Simulation summary

- GeSc2Se2Te2 (I-4m2), +3% uniaxial strain parallel to [100]: PET-OMAD-S (machine-learned potential) V/N 26.2 Å^3/atom
- zinc-blende CdTe (F-43m), +0.5% uniaxial strain along [111]: PBE V/N 36.9 Å^3/atom [experiment: unstrained CdTe (F-43m): volume 34.01 Å³/atom (diffraction)]
- α-PbO2-type SnO2 (Pbcn): PBE (remark: doubtful) V/N 12.3 Å^3/atom [experiment: SnO2 (P42/mnm): volume 11.92 Å³/atom (diffraction)]
- SnCdO2 (P4mm): vdW-DF-C09 (remark: doubtful: it relaxed to a cell whose proportions differ from the given one's by over 8%) V/N 16.6 Å^3/atom
- L12 ZnPt3 (Pm-3m): PBEsol V/N 14.6 Å^3/atom [experiment: volume 14.75 Å³/atom (diffraction)]
- Cs (Fm-3m): PBEsol (remark: doubtful) V/N 109.5 Å^3/atom [experiment: Cs (Im-3m): volume 110.45 Å³/atom (5 K, diffraction)]
- PbCdSSe (R3m): PBE V/N 25.2 Å^3/atom
- Au4In7Sb (Amm2), at 1 GPa: PBEsol V/N 23.2 Å^3/atom
- VWS4 (P-6m2), +0.5% uniaxial strain parallel to [1-100]: PBE+D3(BJ) V/N 17.0 Å^3/atom
- MoW2Si6 (C222), (100) in-plane biaxial strain of -2.4%: r2SCAN V/N 12.8 Å^3/atom
- ordered Mg0.25Cd0.75O (P3m1), +1% uniaxial strain parallel to [0001]: AM05 V/N 15.4 Å^3/atom
- β-NaS (P63/mmc): CHGNet 0.3.0 (machine-learned potential) V/N 23.1 Å^3/atom [experiment: NaS (R-3m): volume 26.23 Å³/atom (diffraction)]